SrSbO2Cl (space group Cmcm) by SevenNet-0+D3(BJ) (machine-learned potential) (remark: without LO-TO splitting) → highest-frequency Γ mode without LO–TO splitting 580 1/cm
GaNi2Ti2(100) surface (space group P4/mbm), t_film = 10.0 Å by HSE12s (remark: doubtful: it includes the strain energy of another functional's geometry) → surface energy γ 2.39 J/m²
Hf3ZrO (space group R-3m), Ti substituting for Zr, 1 in 7 by BEEF-vdW (remark: doubtful: it includes the strain energy of another functional's geometry) → energy of substitution 0.20 eV
trirutile-type magnesium tantalate, Na_Mg, 1-in-4 replacement by AK13 → computed widest gap in the density of states around EF 3.490 eV, computed HOMO-LUMO energy gap ΔEHL 0.000 eV [lab value: undoped MgTa2O6 (P42/mnm): band gap = 4.28 eV (absorption edge in optical transmission)]
A15 RhNb3, Sb_Nb, 1-in-24 replacement by DFT-PBEsol → density of states within about 0.4 eV of the Fermi energy 0.881 states/eV per atom
VAgK2Cl6(10-10) surface (space group P-3m1), t_film = 11.9 Å by DFT-HSE06 → computed Eg 2.72 eV
BiMnO4, slab cut parallel to the (110) plane, ~8 Å thick, indexed on the ordered crystal's axes, outermost O replaced by S by DFT (LDA) → density of states within about 0.2 eV of the Fermi energy 0.259 states/eV per atom, DOS spin polarization near EF 94.10 %, maximum spin magnetic moment on a single atom 2.465 μ_B
MgZn2-type Mg2Ba, La_Ba, 1-in-12 replacement by mBEEF → density of states within about 0.4 eV of the Fermi energy 0.777 states/eV per atom
Zn2AgPt2(101) surface (space group P4/mbm), t_film = 10.5 Å by r2SCAN+SOC (remark: doubtful: it includes the strain energy of another functional's geometry) → surface energy γ 1.62 J/m²
Ga4ZnBa2Ge3 (space group P-4m2), Ge_Ga[0] (site 3 of 3), supercell size: 30 atoms by r2SCAN+SOC → density of states within about 0.4 eV of the Fermi energy 0.273 states/eV per atom
In3Se2S (space group P3m1), V_In[0] (site 1 of 6), 36-atom supercell, elemental reference states by DFT (LDA) (remark: doubtful: it includes the strain energy of another functional's geometry) → E_form 2.92 eV
α-tin(311) surface, film thickness: 7.9 Å, termination: H by SCAN+rVV10 → IP 4.96 eV